Computed values

RuS₂ (ruthenium sulfide) (Pnnm, No. 58) by PBEsol => density 6.103 g cm⁻³, average distance from each atom to its closest neighbor 2.266 Å, unit-cell edge length a 4.508 Å, cell length b 5.600 Å, c 3.561 Å, avg. NN distance at the S site (4 neighbors) 2.306 Å; vs experiment: RuS2 (laurite, pyrite type, Pa-3): density = 6 g/cm³
HfWTe₄ (hafnium tungsten telluride) (P2/m, No. 10) by rev-vdW-DF2 => density 8.932 g cm⁻³, average distance from each atom to its closest neighbor 2.789 Å, unit-cell edge length a 6.435 Å, cell length b 3.717 Å, c 6.783 Å, lattice angle β of the conventional cell 90.31 °
V6FePt (Pm-3) by PBEsol => density 9.047 g cm⁻³, average distance from each atom to its closest neighbor 2.357 Å, unit-cell edge length a 4.675 Å, avg. NN distance at the Pt site (12 neighbors) 2.628 Å
MnFePtPd intermetallic (P4mm, No. 99) by PBE (remark: not the ground state) => density 11.62 g cm⁻³, average distance from each atom to its closest neighbor 2.661 Å, unit-cell edge length a 3.190 Å, c 5.787 Å, avg. NN distance at the Pd site (14 neighbors) 2.862 Å
HgCr₂S₄ (mercury chromium sulfide) (Fd3̄m, No. 227), uniaxial [110] strain of -2% by PBEsol => density 5.506 g cm⁻³, average distance from each atom to its closest neighbor 2.393 Å, shortest center-to-vertex distance in the S coordination polyhedron 2.372 Å, longest S–neighbour distance in the first coordination sphere 2.491 Å, strain averaged over the two transverse directions 0.678 %; vs experiment: unstrained HgCr2S4 (spinel, Fd-3m): density = 5.32 g/cm³
Na₂PdC₂ (sodium palladium carbide) (P3̄m1, No. 164) by PBEsol => density 3.265 g cm⁻³, average distance from each atom to its closest neighbor 1.952 Å, unit-cell edge length a 4.459 Å, c 5.211 Å, avg. NN distance at the Na site (12 neighbors) 3.041 Å; vs experiment: a = 4.464 Å (powder diffraction)
AlIn₂GaAs₂Bi₂ (Pmm2, No. 25) by PBEsol => density 6.226 g cm⁻³, average distance from each atom to its closest neighbor 2.609 Å, unit-cell edge length a 4.335 Å, cell length b 8.802 Å, c 6.249 Å, avg. NN distance at the Bi site (4 neighbors) 2.779 Å
Co2HfGa2 (I4/mmm) by PBEsol => density 10.22 g cm⁻³, average distance from each atom to its closest neighbor 2.414 Å, unit-cell edge length a 3.833 Å, c 9.642 Å, avg. NN distance at the Ga site (5 neighbors) 2.294 Å
SrFe₂HfO₆ (strontium iron hafnium oxide) (P4/mmm, No. 123) by LDA => density 8.033 g cm⁻³, average distance from each atom to its closest neighbor 1.972 Å, unit-cell edge length a 3.648 Å, c 7.361 Å, avg. NN distance at the Hf site (12 neighbors) 2.440 Å
BiP (bismuth phosphide) (F4̄3m, No. 216) by PBEsol => density 6.050 g cm⁻³, average distance from each atom to its closest neighbor 2.776 Å, unit-cell edge length a 6.411 Å, shortest Bi nearest-neighbor distance 2.776 Å
V2Se5 (P2/m), at 3 GPa by PBEsol => density 5.045 g cm⁻³, average distance from each atom to its closest neighbor 2.354 Å, shortest V nearest-neighbor distance 2.270 Å
CaBGeO (P4/nmm) by PBEsol => density 4.169 g cm⁻³, average distance from each atom to its closest neighbor 1.840 Å, unit-cell edge length a 3.959 Å, c 7.089 Å, average first-shell bond length around the O site 1.442 Å
Pb₂AlNbO₆ (lead aluminum niobium oxide) (P4/mmm, No. 123) by PBEsol => density 8.634 g cm⁻³, average distance from each atom to its closest neighbor 2.082 Å, unit-cell edge length a 3.942 Å, c 7.800 Å, avg. NN distance at the Al site (6 neighbors) 1.955 Å
GeHf₃O₈ (R3m, No. 160) by PBEsol => density 3.731 g cm⁻³, c 30.37 Å, avg. NN distance at the Hf site (4 neighbors) 1.927 Å
BiSb₂Se₃ (P3m1, No. 156) by PBE+D3(BJ) => density 6.907 g cm⁻³, average distance from each atom to its closest neighbor 2.881 Å, unit-cell edge length a 4.134 Å, c 22.40 Å, average first-shell bond length around the Se site 3.018 Å
ordered ReSe₀.₇₅Te₁.₂₅ (Pm, No. 6) by rev-vdW-DF2 => density 9.529 g cm⁻³, average distance from each atom to its closest neighbor 2.593 Å, unit-cell edge length a 6.158 Å, cell length b 3.272 Å, c 14.01 Å, lattice angle β of the conventional cell 91.30 °